| Compound | Symmetry | Case | Theory | Remark | Result | experiment |
|---|---|---|---|---|---|---|
| AgAsSnTe$_3$ | #11 | aluminum substitutional on tin, sublattice concentration 1/4 | r2SCAN meta-GGA | - | unit-cell parameter a 8.621 Å; b 4.180 Å; cell parameter along the c axis 9.888 Å; ⟨d$_{NN}$⟩ (dopant site, 10-fold coordination) 3.551 Å; change in average atomic volume -1.885 % | - |
| Ga$_3$Ge$_2$RuSc$_3$ | #157 | - | r2SCAN meta-GGA | - | unit-cell parameter a 6.658 Å; cell parameter along the c axis 4.068 Å | - |
| CaCu$_2$O$_4$ | #53 | zinc substitutional on copper, sublattice concentration 1/8 | HSE06 hybrid DFT | - | unit-cell parameter a 5.278 Å; b 3.974 Å; cell parameter along the c axis 8.269 Å; ⟨d$_{NN}$⟩ (dopant site, 4-fold coordination) 1.900 Å; change in average atomic volume 0.746 % | - |
| Ag$_{12}$BiLa$_{12}$Sb$_{11}$ | #157 | - | r2SCAN meta-GGA | - | unit-cell parameter a 8.184 Å; cell parameter along the c axis 17.06 Å | - |
| CHfN$_3$Zr$_3$ | #99 | - | r2SCAN meta-GGA | - | unit-cell parameter a 3.255 Å; cell parameter along the c axis 9.205 Å | - |
| AuBe5-type Ni$_5$U | - | - | r2SCAN meta-GGA | - | unit-cell parameter a 6.696 Å | a = 6.78 Å (Ni5U type (AuBe5 type), cubic, X-ray diffraction) |
| Ge$_2$Pd$_4$Si$_2$Zr$_3$ | #12 | gallium substitutional on silicon, sublattice concentration 1/6 | r2SCAN meta-GGA | - | unit-cell parameter a 7.928 Å; b 13.34 Å; cell parameter along the c axis 4.006 Å; ⟨d$_{NN}$⟩ (dopant site, 6-fold coordination) 2.533 Å; change in average atomic volume 0.506 % | - |
| manganese aluminum | #221 | platinum substitutional on manganese, with 6.25% platinum | r2SCAN meta-GGA | - | unit-cell parameter a 3.035 Å; ⟨d$_{NN}$⟩ (dopant site, 8-fold coordination) 2.621 Å | - |
| lithium gallate | #160 | - | r2SCAN meta-GGA | - | unit-cell parameter a 3.101 Å; cell parameter along the c axis 15.50 Å; theoretical density 4.195 g cm⁻³; avg. NN distance r$_{NN}$ 1.832 Å; average distance d$_{avg}$ from Ga to the 4 nearest atoms 1.886 Å | LiGaO2 (orthorhombic, class 2mm, Pna21): density 4.19 g/cm³ |
| GeSiSn$_2$ | #6 | bismuth substitutional on tin (site 4 of 6), sublattice concentration 1/12 | r2SCAN meta-GGA | - | unit-cell parameter a 7.497 Å; b 4.315 Å; cell parameter along the c axis 10.54 Å; ⟨d$_{NN}$⟩ (dopant site, 4-fold coordination) 2.835 Å; change in average atomic volume 1.600 % | - |
| NTiZr | #12 | - | r2SCAN meta-GGA | - | unit-cell parameter a 11.34 Å; b 3.148 Å; cell parameter along the c axis 5.417 Å | - |
| C$_3$Lu$_2$N$_6$ | #167 | - | r2SCAN meta-GGA | - | unit-cell parameter a 6.269 Å; cell parameter along the c axis 29.46 Å | a = 6.267, c = 29.367 Å (293 K, diffraction) |
| GeSiCSn | Pmc21 | Ga substituting for Si, 1 in 8 | r2SCAN meta-GGA | - | unit-cell parameter a 3.707 Å; b 6.534 Å; cell parameter along the c axis 6.022 Å; ⟨d$_{NN}$⟩ (dopant site, 2-fold coordination) 2.037 Å; change in average atomic volume 0.548 % | - |
| Pb$_2$S$_3$Sn$_2$Te | #38 | - | r2SCAN+rVV10 | - | unit-cell parameter a 8.519 Å; b 4.207 Å; cell parameter along the c axis 11.92 Å; theoretical density 6.809 g cm⁻³; avg. NN distance r$_{NN}$ 2.717 Å; average distance between each S atom and its closest neighbour 2.605 Å | - |
| Al6BAs7 | R3m | Be substituting for B, 1 in 4 | r2SCAN meta-GGA | - | unit-cell parameter a 3.946 Å; cell parameter along the c axis 67.88 Å; average distance from the dopant site to its nearest neighbor 2.189 Å; change in average atomic volume 0.610 % | - |
| Mg$_2$S$_7$SeZn$_6$ | #156 | indium substitutional on zinc (site 3 of 6), sublattice concentration 1/18 | r2SCAN meta-GGA | - | unit-cell parameter a 3.894 Å; cell parameter along the c axis 25.68 Å; ⟨d$_{NN}$⟩ (dopant site, 4-fold coordination) 2.668 Å; change in average atomic volume 1.731 % | - |
| Sn5Ge7 | P-4m2 | In substituting for Ge (site 4 of 4), 1 in 14 | r2SCAN meta-GGA | - | unit-cell parameter a 4.277 Å; cell parameter along the c axis 18.54 Å; ⟨d$_{NN}$⟩ (dopant site, 4-fold coordination) 2.761 Å; change in average atomic volume 1.614 % | - |
| Ca$_7$CuO$_{12}$Pt$_2$ | #5 | - | r2SCAN meta-GGA | - | unit-cell parameter a 9.145 Å; b 9.310 Å; cell parameter along the c axis 6.487 Å | - |
| Ag$_2$CdSSe$_3$Si | #8 | copper substitutional on cadmium, sublattice concentration 1/4 | r2SCAN meta-GGA | - | unit-cell parameter a 7.982 Å; b 8.102 Å; cell parameter along the c axis 7.177 Å; ⟨d$_{NN}$⟩ (dopant site, 4-fold coordination) 2.428 Å; change in average atomic volume -2.321 % | - |
| Co$_2$CuSc$_4$ | #166 | - | r2SCAN meta-GGA | - | unit-cell parameter a 4.433 Å; cell parameter along the c axis 21.28 Å; theoretical density 4.969 g cm⁻³; avg. NN distance r$_{NN}$ 2.665 Å; separation of the closest pair of atoms 2.649 Å | - |
| Cd$_4$S$_3$Se | #6 | - | r2SCAN meta-GGA | - | unit-cell parameter a 6.846 Å; b 4.205 Å; cell parameter along the c axis 7.287 Å | - |
| BiK$_3$Nb$_2$O$_9$ | #164 | - | r2SCAN meta-GGA | - | unit-cell parameter a 5.726 Å; cell parameter along the c axis 7.018 Å | - |
| BaBi$_2$Mn$_2$ | #139 | - | DFT (PBEsol) | not the ground state | unit-cell parameter a 4.536 Å; cell parameter along the c axis 13.23 Å; theoretical density 8.113 g cm⁻³; avg. NN distance r$_{NN}$ 2.937 Å; separation of the closest pair of atoms 2.760 Å | a = 4.49, c = 14.687 Å (ThCr2Si2-type tetragonal, 300 K, powder XRD) |
| GdNi$_7$O$_{12}$ | #204 | zinc substitutional on nickel (6-fold site), sublattice concentration 1/14 | DFT (PBEsol) | - | unit-cell parameter a 7.134 Å; ⟨d$_{NN}$⟩ (dopant site, 6-fold coordination) 2.003 Å; change in average atomic volume 1.218 % | - |
| CuP$_3$Si$_2$ | #8 | sulfur substitutional on phosphorus (next to 2 Cu and 2 Si), sublattice concentration 1/15 | r2SCAN meta-GGA | - | unit-cell parameter a 6.418 Å; b 11.00 Å; cell parameter along the c axis 3.699 Å; ⟨d$_{NN}$⟩ (dopant site, 4-fold coordination) 2.290 Å; change in average atomic volume -0.299 % | - |
| Mg$_2$SrZn$_2$ | #139 | - | r2SCAN meta-GGA | - | unit-cell parameter a 4.459 Å; cell parameter along the c axis 12.08 Å | - |
| A15 SnV$_3$ | - | titanium substitutional on tin, sublattice concentration 1/8 | r2SCAN meta-GGA | - | unit-cell parameter a 4.924 Å; ⟨d$_{NN}$⟩ (dopant site, 12-fold coordination) 2.696 Å; change in average atomic volume -0.693 % | - |
| MnGa2O4 | I-4 | Sn substituting for Ga (site 2 of 2), 1 in 10 | r2SCAN meta-GGA | - | unit-cell parameter a 4.713 Å; cell parameter along the c axis 8.694 Å; ⟨d$_{NN}$⟩ (dopant site, 4-fold coordination) 2.021 Å; change in average atomic volume 2.262 % | - |
| Ag$_7$Sn | #225 | lead substitutional on tin, sublattice concentration 1/4 | r2SCAN meta-GGA | - | unit-cell parameter a 8.341 Å; ⟨d$_{NN}$⟩ (dopant site, 12-fold coordination) 2.982 Å; change in average atomic volume 0.903 % | - |
| Hf$_4$S$_7$Te | #6 | antimony substitutional on tellurium, sublattice concentration 1/4 | r2SCAN+D3(BJ) | - | unit-cell parameter a 6.363 Å; b 3.631 Å; cell parameter along the c axis 12.26 Å; ⟨d$_{NN}$⟩ (dopant site, 3-fold coordination) 2.928 Å; change in average atomic volume -0.152 % | - |
| NbS$_6$Sn$_2$ | - | antimony substitutional on tin in a sheet, sublattice concentration 1/8 | r2SCAN meta-GGA | - | unit-cell parameter a 6.382 Å; z$_{max}$ − z$_{min}$ of the atomic positions 2.850 Å; ⟨d$_{NN}$⟩ (dopant site, 6-fold coordination) 2.637 Å; relative variation of the area per atom 0.509 % | - |
| C$_4$Mo$_5$N$_4$Ta$_3$ | #8 | phosphorus substitutional on carbon (site 3 of 3), sublattice concentration 1/8 | r2SCAN meta-GGA | - | unit-cell parameter a 10.18 Å; b 5.902 Å; cell parameter along the c axis 5.780 Å; ⟨d$_{NN}$⟩ (dopant site, 6-fold coordination) 2.341 Å; change in average atomic volume 2.572 % | - |